First-principles data

| crystal | space group | method | result | experiment |
|---|---|---|---|---|
| Tl2Zn3Se4 | C222 | r2SCAN+rVV10 | net spin moment 0.00 μB/atom | - |
| FeO(SO4) | P4/n | r2SCAN+U | net spin moment 0.57 μB/atom | - |
| Ti4Au4N3 | R-3m | r2SCAN meta-GGA | rigidity modulus 68.8 GPa; Young's modulus E 184 GPa | - |
| MgBe2O3 | Pca21 | r2SCAN meta-GGA | formation energy -2.91 eV per atom | - |
| defect chalcopyrite HgAl2Se4 | - | HSEsol | net spin moment 0.00 μB/atom | - |
| Chevrel-phase Mo3Te4 | - | r2SCAN+D4 | mean atomic volume 25.8 A^3/atom | volume 24.94 Å³/atom (293 K, diffraction) |
| Ar2KRuF6 | Fm-3m | r2SCAN meta-GGA | net spin moment 0.00 μB/atom | - |
| WICl3 | C2/m | HSEsol | formation energy -0.70 eV per atom | - |
| Tl2Ti2BrCl5 | C2 | r2SCAN+U+rVV10 | formation energy -1.55 eV per atom | - |
| Ba4ZnTiOs2O12 | R-3m | r2SCAN meta-GGA | mean atomic volume 13.1 A^3/atom | - |
| La2B3C5 | Amm2 | DFT (PBE) | theoretical density 5.38 g cm⁻³; energy above the lowest-energy combination of other phases 80 meV/atom; cohesive energy 6.93 eV per atom; N(EF) 0.25 per eV per atom | - |
| LiH6AsO6 | P31c | r2SCAN+rVV10 | mean atomic volume 7.1 A^3/atom | - |